compound & symmetry & method & result & experiment \\
\hline
ScSb2S4I & P21/m & r²SCAN+rVV10 & density 4.30 g/cm³; decomposition energy ΔEd (compound minus competing phases) 26 meV/atom; cohesive energy (E_coh) 3.85 eV per atom & - \\
SnRbF3 & Pmn21 & rev-vdW-DF2 & mean atomic volume 20.4 Å^3/atom & SnRbF3 (P21/c): volume = 20.64 Å³/atom (296 K, diffraction) \\